DFT results

When trigonal AgCuBr2 (space group P3m1, #156) (+0.5% biaxial strain in the (0001) plane) is calculated with PET-OMat-S (machine-learned potential), the mean atomic volume is 26.9 Å³/atom.

We ran r²SCAN+rVV10 on hexagonal HfSiO4 (space group P-6m2, #187) (-1.5% biaxial strain in the (0001) plane) and found that its mean atomic volume is 22.5 Å³/atom. Measurements on unstrained HfSiO4 (I41/amd) find a volume of 10.73 Å³/atom (diffraction).

When monoclinic SnHgSeTe (space group Pm, #6) is calculated with DFT-LDA, the mean atomic volume is 26.3 Å³/atom.

When TiTa2Si6 (space group C222) (-2% uniaxial strain along [010]) is calculated with PET-MAD-S 1.6 (machine-learned potential), the mean atomic volume is 13.9 Å³/atom.

When rhombohedral Bi3SbTe6 (space group R3m, #160) (-2% biaxial strain in the (0001) plane) is calculated with PBE+D3(BJ), the mean atomic volume is 32.4 Å³/atom.

We ran PET-MAD-S 1.6 (machine-learned potential) on InAlPSb (space group Pmm2) and found that its mean atomic volume is 27.2 Å³/atom.

We ran DFT (PBEsol) on orthorhombic LiPtCu (space group Imma, #74) and found that its mean atomic volume is 14.6 Å³/atom.

We ran r²SCAN+rVV10 on hexagonal InPbAsI2 (space group P-6m2, #187) and found that its mean atomic volume is 41.4 Å³/atom.

When monoclinic Al3PAs2 (space group Cc, #9) is calculated with PET-MAD-S 1.6+D3(BJ) (machine-learned potential), the mean atomic volume is 21.8 Å³/atom.

When monoclinic MoV3S8 (space group C2/m, #12) is calculated with r2SCAN meta-GGA, the mean atomic volume is 16.7 Å³/atom.

We ran DFT (PBEsol) on orthorhombic Te2Ta2O9 (space group Fdd2, #43) and found that its mean atomic volume is 13.8 Å³/atom. As measured, Te2Ta2O9 (P21/c) has a volume of 14.55 Å³/atom (diffraction).

We ran GFN1-xTB (tight binding) on monoclinic W2Mo2SSe7 (space group Pm, #6) and found that its mean atomic volume is 19.1 Å³/atom.

We ran DFT (PBE) on orthorhombic Sm2Sc2Ni7Si2 (space group Pbam, #55) and found that its mean atomic volume is 15.5 Å³/atom.

We ran DFT (PBE) on wurtzite BN and found that its mean atomic volume is 6.0 Å³/atom. As measured, BN (F-43m) has a volume of 5.91 Å³/atom (diffraction).

We ran PBE+D3(BJ) on trigonal HfTe2 (space group P-3m1, #164) (-1.2% uniaxial strain along [0001]) and found that its mean atomic volume is 28.3 Å³/atom.

We ran DFT (PBEsol) on hexagonal ordered Ge1.5Si0.5C (space group P6_3/mmc, #194) and found that its mean atomic volume is 12.7 Å³/atom.